DFT results

| Crystal | Space group | measured | Method | Volume [Å3/atom] |
|---|---|---|---|---|
| YSeS | #129 | - | vdW-DF3-opt2 | 21.0 |
| Mg2NiGa | #225 | - | DFT (PBEsol) | 15.6 |
| diamond (C) | - | volume = 5.67 Å³/atom (313 K, diffraction) | r2SCAN meta-GGA | 5.6 |
| PtBe | #123 | - | DFT (PBEsol) | 11.2 |